First-principles data

| Formula | Space group | Case | expt. | Theory | Remark | Volume per atom [Å^3/atom] |
|---|---|---|---|---|---|---|
| trigonal Cd3Be3Se4Te2 | P3m1 | - | - | PET-MAD-S 1.6 (machine-learned potential) | - | 24.6 |
| rhombohedral Ga3AlPAs3 | R3m | - | - | r²SCAN | - | 22.1 |
| tetragonal zirconium titanium nickel germanide ZrTiNi2Ge4 | P4mm | - | - | MACE-MPA-0 (machine-learned potential) | - | 15.6 |
| orthorhombic iron gallium germanide Fe3GaGe2 | Cmmm | - | - | HSE06 | doubtful | 15.6 |
| tetragonal Sc2CuAg intermetallic | P4/mmm | - | - | LDA | - | 17.3 |
| orthorhombic V3Pb intermetallic | Cmcm | - | V3Pb (Pm-3n): volume = 15.04 Å³/atom (diffraction) | PBEsol | - | 15.7 |
| trigonal silver lithium lanthanum phosphide AgLi2LaP2 | P-3m1 | - | - | PET-OMat-S+D3(BJ) (machine-learned potential) | - | 17.3 |
| RaSrF2 | R-3m | - | - | HSE06 | - | 30.5 |
| Ti2PtAl3 | R-3m | - | - | TM | - | 15.4 |
| rhombohedral Ti2SiO | R3m | - | - | MACE-MPA-0 (machine-learned potential) | doubtful: it relaxed to a cell whose proportions differ from the given one's by over 8% | 12.3 |
| triclinic IBrCl2 | P-1 | pressurized to 8 GPa | - | r2SCAN+D4 | - | 24.2 |
| Al6Sn5 | R-3c | - | - | r²SCAN | - | 25.2 |
| rhombohedral Li2TlSbBr6 | R-3 | - | - | r2SCAN+rVV10+SOC | - | 31.7 |
| cubic CuGeSb | P213 | - | - | r²SCAN | - | 19.6 |
| orthorhombic IrPS | Pmn21 | - | - | r²SCAN | - | 15.7 |
| monoclinic ScGe2SbTe5 | Cm | - | - | PBEsol | - | 29.1 |
| tetragonal TiW2Pt2Al3 intermetallic | P4mm | - | - | r²SCAN | - | 15.1 |
| rhombohedral tin zinc selenide SnZnSe2 | R3m | - | - | PET-OMat-S+D3(BJ) (machine-learned potential) | - | 26.9 |
| tetragonal gallium aluminum phosphide Ga3AlP4 | P-4m2 | (001)-plane biaxial strain: -0.75% | - | GFN1-xTB (tight binding) | - | 22.1 |
| Mg3RhAl3Si2 | P-62m | - | - | rVV10 | - | 17.4 |
| In3Sn2GeSb3 | R3 | - | - | SevenNet-l3i5 (machine-learned potential) | - | 29.7 |
| rhombohedral Cs2Ge2O3 | R-3m | - | - | r2SCAN+rVV10 | - | 22.9 |
| orthorhombic MoSe3 (molybdenum triselenide) | Imma | - | - | r²SCAN | - | 22.9 |
| tetragonal YCuIn5 intermetallic | P4/mmm | - | - | PBEsol | - | 22.5 |